How well do first-principles methods describe GaSb2Te2Cl4 (P-1)?

Volume
- expt.: 30.49 Å³/atom (123 K, diffraction)
- calculated, r²SCAN+rVV10: 30.41 Å³/atom